Calculations on post-perovskite calcium iridate (-0.8% biaxial strain in the (001) plane) with SevenNet-l3i5 (machine-learned potential) yield an E_strained − E_unstrained of 1.420 meV/atom and a mean in-plane stress (negative in compression) of -2.433 GPa.

With PBE+D3(BJ), we obtain for monoclinic NbMo3S3Se2Te3 in Pm, monoclinic (+0.75% uniaxial strain along [100]) a first-shell Se bond distance (max.) of 2.549 Å and a mean ε_trans of -0.127 %.

With rev-vdW-DF2, we obtain for monoclinic ordered W0.5Mo0.5O3 in P21/m, monoclinic a ΔH_f of -2.15 eV per atom.

With DFT-PBEsol, we obtain for tetragonal SrCaPbTiO6 in I-4, tetragonal an average electron effective mass of 0.41 m_0.

With GFN1-xTB (tight binding), we obtain for cubic ordered Si0.5Sn0.5 in Pm-3m, cubic a θ_D from elastic constants of 249.1 K.

With SevenNet-0 (machine-learned potential), we obtain for rhombohedral Li2NbBiO6 in R3, rhombohedral (-3% biaxial strain in the (0001) plane) an E_strained − E_unstrained of 14.28 meV/atom and a mean in-plane stress (negative in compression) of -6.324 GPa.

With MACE-MPA-0+D3(BJ) (machine-learned potential), we obtain for rhombohedral Mg2LaTaO6 in R-3, rhombohedral a lowest optical phonon frequency at Γ (imaginary shown as negative) of 68.30 1/cm.

With DFT-PBE, we obtain for tetragonal LaPdBiSb in P4/nmm, tetragonal (remark: without LO-TO splitting) a highest-frequency Γ mode without LO–TO splitting of 157 1/cm.

With DFT-PBE, we obtain for HgZn7Se4S4 in Pm a minimum first-shell coordination distance d_min of Se of 2.462 Å and a first-shell Se bond distance (max.) of 2.654 Å.

Calculations on willemite-II silicon nitride with PET-MAD-S 1.6 (machine-learned potential) yield an average volume per atom of 9.6 Å³/atom. When Si3N4 (P63/m) is measured, the volume is 10.39 Å³/atom (200 K, diffraction).

With rev-vdW-DF2, we obtain for monoclinic SiO2 (silica) in Cc, monoclinic (remark: doubtful) a harmonic mean of the directional hole effective masses of 2.532 m_0.

With DFT-PBE, we obtain for dhcp aluminum in P63/mmc, hexagonal (+2% biaxial strain in the (0001) plane) an average volume per atom of 17.0 Å³/atom. In the lab, unstrained Al (Fm-3m) shows a volume of 16.60 Å³/atom (diffraction).

With DFT-PBE, we obtain for cubic NiAs2 (nickel diarsenide) in Fm-3m, cubic (remark: without LO-TO splitting) a highest-frequency Γ mode without LO–TO splitting of 167 1/cm.

Calculations on CsAlO2 in Fd-3m with rSCAN yield a calculated E_gap of 5.36 eV.

Calculations on In3GaO6 in R3 with DFT-PBE yield a ΔH_f of -1.60 eV per atom.

With DFT (r2SCAN), we obtain for trigonal TiMo4Cr3N8 in P3m1, trigonal (at 4 GPa) an average volume per atom of 9.2 Å³/atom.

With DFT-PBEsol, we obtain for rhombohedral NiCu4 in R-3m, rhombohedral (+2.4% uniaxial strain along [0001]) a near-Fermi-level density of states (DOS, window half-width ≈ 0.2 eV) of 0.475 states/eV per atom and an E_strained − E_unstrained of 4.370 meV/atom.

With DFT (LDA), we obtain for rhombohedral Zr2Ti4NbN7 in R-3m, rhombohedral (remark: doubtful: it includes the strain energy of another functional's geometry) a ΔH_f of -2.25 eV per atom.

Calculations on orthorhombic ordered GaAs0.8Sb0.2 in Imm2, orthorhombic (+1% biaxial strain in the (010) plane) with GFN1-xTB (tight binding) yield an E_strained − E_unstrained of 1.670 meV/atom and a mean in-plane stress (negative in compression) of 1.058 GPa.

Calculations on Sr2HfZrO6 in I4/m with DFT (r2SCAN) yield a ΔH_f of -3.62 eV per atom.

Calculations on a 2D slab of MoSSe (+1.2% biaxial strain in its plane) with GFN1-xTB (tight binding) yield an E_strained − E_unstrained of 2.858 meV/atom and a mean normal membrane stress (tension positive) of 1.174 N/m.

With SevenNet-0 (machine-learned potential), we obtain for hexagonal RuCuZn4 in P6/mmm, hexagonal (remark: without LO-TO splitting) a highest-frequency Γ mode without LO–TO splitting of 220 1/cm.

Calculations on 6H-SiC in P63mc (+1.5% uniaxial strain along [0001]) with r²SCAN+D3(BJ) yield a harmonic mean of the directional hole effective masses of 0.672 m_0. Experiment gives unstrained SiC (6H, P63mc) a hole mass of 1 m_e (single overall value).

Calculations on rhombohedral PdNiSi4 in R-3m, rhombohedral with PET-OMat-S (machine-learned potential) yield an elastic modulus C44 of 27.85 GPa, a Voigt-Reuss-Hill Poisson ratio ν_VRH of 0.388, an aggregate compressional wave velocity V_P of 5.816 km/s, a polycrystalline shear wave velocity of 2.490 km/s and a θ_D from elastic constants of 341.0 K.

With DFT (r2SCAN), we obtain for orthorhombic ordered Cd0.8Hg0.2Se in Imm2, orthorhombic an average volume per atom of 29.0 Å³/atom.

Calculations on orthorhombic HfZrNbN3 in Imm2, orthorhombic with rev-vdW-DF2 yield a calculated E_gap of 0.00 eV.

With SevenNet-0 (machine-learned potential), we obtain for InGa2AlO6 in R3 (remark: without LO-TO splitting) a highest-frequency Γ mode without LO–TO splitting of 641 1/cm.

Calculations on tetragonal Fe6CoMnNi2 in P4mm, tetragonal with rSCAN yield a near-Fermi-level density of states (DOS, window half-width ≈ 0.2 eV) of 0.676 states/eV per atom, a spin polarization P close to the Fermi level of -48.80 % and a largest local spin magnetic moment μ_spin of 3.075 μ_B.

Calculations on cubic NbNiSi in F-43m, cubic with DFT-PBEsol yield an average volume per atom of 14.7 Å³/atom.

Calculations on vesignieite BaH2Cu3V2O10 in C2/m, monoclinic (+2% biaxial strain in the (010) plane) with DFT-PBEsol yield a first-shell Cu bond distance (max.) of 1.999 Å and a (010) out-of-plane strain of -2.414 %.

Calculations on trigonal HfSi3C4 in P3m1, trigonal with DFT (r2SCAN) yield a calculated direct band gap of 1.478 eV.

With DFT (r2SCAN), we obtain for tetragonal RuCoNi in I4mm, tetragonal a near-Fermi-level density of states (DOS, window half-width ≈ 0.2 eV) of 1.128 states/eV per atom, an avg. Fermi velocity v_F of 3.383 10⁵ m/s, a spin polarization P close to the Fermi level of -16.50 % and a largest local spin magnetic moment μ_spin of 1.785 μ_B.